Simulation summary

CoCdMgAs2O8 (P1), under biaxial strain of +1.6% in the (001) plane, other dimensions fixed by hybrid DFT (HSE06) -> magnetic moment per atom 0.23 μB per atom
AlAu6Co (P4/mmm) by TASK (remark: not the ground state) -> magnetic moment per atom 0.00 μB per atom
Ni2Pt (P-3m1) by DFT (PBEsol) -> magnetic moment per atom 0.52 μB per atom
L12 Pt3Co by MS-PBEl -> magnetic moment per atom 0.77 μB per atom [experiment: saturation moment per atom = 0.7 μB]
Al3CoAg2Mo2 (P4mm) by WC -> magnetic moment per atom 0.26 μB per atom
Cr7S8 (C2/m) by hybrid DFT (HSE06) (remark: not the ground state) -> magnetic moment per atom 1.51 μB per atom
CoMo8 (I4/mmm) by DFT (LDA) -> magnetic moment per atom 0.24 μB per atom
FeCo2NiPd (P-1), P-1 order with 80% unlike pairs by WC -> magnetic moment per atom 1.40 μB per atom
Co8TaY3 (R3m) by DFT (PBEsol) -> magnetic moment per atom 0.43 μB per atom
Al3Cr (I4/mmm), -1% uniaxial strain parallel to [001] by hybrid DFT (HSE06) (remark: not the ground state) -> magnetic moment per atom 0.67 μB per atom
FeTi3O6 (Cmc2_1) by LAK (remark: doubtful) -> magnetic moment per atom 0.20 μB per atom
OsF6 (P-31m) by rev-vdW-DF2 -> magnetic moment per atom 0.29 μB per atom
RhNi5MnTa (Pmmm), +0.8% uniaxial strain parallel to [010] by DFT (r2SCAN) -> magnetic moment per atom 0.68 μB per atom
FeGe2F6 (P-1), biaxial ε_∥ = -3%, (001) plane by r2SCAN+rVV10 -> magnetic moment per atom 0.44 μB per atom
CrBiBr6 (C2) by LDA (VWN) -> magnetic moment per atom 0.38 μB per atom
NiPdCoFe (P2/m), biaxial ε_∥ = +1%, (001) plane by LAK -> magnetic moment per atom 1.48 μB per atom [experiment: unstrained NiPdCoFe (alloy, Fm-3m): saturation moment per atom = 1.453 μB (50 K, isothermal magnetization)]